crystal	symmetry	system	functional	remark	result	measured
hexagonal Pt6GeSi2	P-62m	+2% biaxial strain in the (0001) plane	AM05	-	calculated bandgap energy 0.00 eV	-
W2MoO9	Cmmm	-	HSE06@PBE	-	calculated bandgap energy 1.86 eV	-
tetragonal PbSn4Se5	I4/mmm	-	PET-MAD-S 1.6 (machine-learned potential)	-	volume per atom 27.9 Å^3/atom	-
zinc-blende gallium arsenide	F-43m	+3% uniaxial strain along [110]	GFN1-xTB (tight binding)	without LO-TO splitting	highest Γ-point phonon frequency 214 cm⁻¹	unstrained GaAs (F-43m): highest zone-centre phonon 269 cm⁻¹ (far-infrared ellipsometry)
orthorhombic Ba3ZrTi2O9	Pmm2	-	DFT (PBEsol)	-	distance from titanium to the furthest atom in its first coordination sphere 2.033 Å	-
orthorhombic LiMg14Ti	Amm2	-	revPBE	-	net spin moment 0.07 μB per atom	-
CuAu-ordered GaInP2	P-4m2	-	DFT (PBEsol)	-	ΔHf -0.28 eV atom⁻¹	-
hexagonal Ba3FeN3	P6_3/m	-	r2SCAN+rVV10	doubtful: it includes the strain energy of another functional's geometry	ΔHf -0.76 eV atom⁻¹	-
rhombohedral Ga2NAs	R3m	-	DFT (PBE)	-	volume per atom 17.4 Å^3/atom	-
orthorhombic magnesium germanium nitride	-	+1% uniaxial strain along [010]	DFT (PBE)	-	me* 0.25 m₀	-
trigonal Ga5Al3Se8	P3m1	+2% biaxial strain in the (0001) plane, other dimensions held	PBE+D3(BJ)	without LO-TO splitting	highest Γ-point phonon frequency 401 cm⁻¹	-
tetragonal Sr2TiSnO6	P4/mmm	-	PBEsol+U	-	volume per atom 12.8 Å^3/atom	-
cubic Ba2CoMoO6	Fm-3m	+2% biaxial strain in the (001) plane	DFT (PBEsol)	-	density of electronic states g(E) within roughly 0.2 eV on either side of the Fermi level 0.409 states/eV per atom; spin polarization near the Fermi level -99.81 %; maximum atom-resolved spin moment 2.533 μ_B; E_strained − E_unstrained 4.925 meV per atom; mean biaxial stress (tension positive) 3.170 GPa	unstrained Ba2CoMoO6 (Fm-3m): ordered moment 2 μB (for Co, 4 K, neutron diffraction)
W5Mo3	R32	-	PET-OMat-S (machine-learned potential)	-	B0 261 GPa	-
monoclinic CsCrP2Te7	C2	-	DFT (PBE)	-	net spin moment 0.27 μB per atom	-
monoclinic Ge6C5	C2/m	-	DFT (PBE)	-	calculated bandgap energy 0.00 eV	-
rhombohedral Mg6ZnO7	R-3m	-	DFT (PBEsol)	-	softest optical mode frequency at q = 0 (negative if unstable) 92.27 cm⁻¹; average ε∞ 3.395; zero-frequency electronic refractive index (directional average) 1.843; Δn (ne − no) -0.013	-
monoclinic TaPtS4	P2/m	-	rev-vdW-DF2	-	ΔHf -0.80 eV atom⁻¹	-
tetragonal manganese dioxide	P4_2nm	+0.5% uniaxial strain along [110]	PET-OMat-S (machine-learned potential)	-	volume per atom 9.8 Å^3/atom	unstrained MnO2 (P42/mnm): volume 9.30 Å³/atom (diffraction)
trigonal CdZnSSe	P3m1	-0.75% biaxial strain in the (0001) plane	PBE0	-	calculated bandgap energy 2.48 eV	Cd0.5Zn0.5S0.5Se0.5 (wurtzite, P63mc): band gap 2.45 eV (film, 300 K, optical transmission)
trigonal BaAlSiH	P3m1	+1% biaxial strain in the (0001) plane	HSE06@PBE	-	calculated minimum direct band gap 1.477 eV	-
Pt4Tl2Bi3Cl3	-	ultrathin sheet	DFT (PBE)	doubtful	ionization potential 5.04 eV	-
spinel ZnGa2O4	Fd-3m	+3.6% uniaxial strain along [111], other dimensions held	HSE06@PBE	-	calculated minimum direct band gap 4.035 eV	-
orthorhombic SnSi5	Cmc2_1	-	DFT (LDA)	-	softest optical mode frequency at q = 0 (negative if unstable) 37.38 cm⁻¹	-
orthorhombic strontium zirconate	Pnma	-	DFT (PBEsol)	-	volume per atom 13.7 Å^3/atom	volume 13.79 Å³/atom (diffraction)
fluorite hafnium oxide	-	-	DFT (LDA)	doubtful: it includes the strain energy of another functional's geometry	ΔHf -3.84 eV atom⁻¹	HfO2 (monoclinic, P21/c): formation enthalpy -1144.7 kJ/mol (298 K)
MgZn3O4	Pmm2	-0.75% biaxial strain in the (001) plane	SCAN	-	volume per atom 11.7 Å^3/atom	-
trigonal ZrSeTe	P3m1	-	PBE+D3(BJ)	-	elastic tensor component C13 12.74 GPa; elastic tensor component C33 51.37 GPa; elastic tensor component C44 18.03 GPa; νH 0.205	-
rhombohedral TaNbB2	R-3m	-	DFT (PBE)	-	density of electronic states g(E) within roughly 0.2 eV on either side of the Fermi level 0.200 states/eV per atom; average Fermi velocity 5.899 10⁵ m/s; orientationally averaged unscreened plasma frequency 4.197 eV; in-plane Drude plasma frequency 4.197 eV; intraband plasma energy for polarisation parallel to the c axis 4.196 eV; direction-averaged ρλ 19.76 10⁻¹⁶ Ω m²	-
AgSb2AlSe5	P3m1	-	HSEsol	-	calculated bandgap energy 0.00 eV	-
tetragonal LaZnSbSe	P4/nmm	-	SevenNet-l3i5 (machine-learned potential)	doubtful: it relaxed to a cell whose proportions differ from the given one's by over 8%	elastic tensor component C44 14.95 GPa; νH 0.407; polycrystalline P-wave velocity 3.217 km s⁻¹; transverse sound velocity vt of the polycrystalline aggregate 1.276 km s⁻¹; elastic Debye temperature θD 145.7 K	-
ScAlP2	P3m1	at 4 GPa	DFT (PBE)	-	calculated minimum direct band gap 1.756 eV	-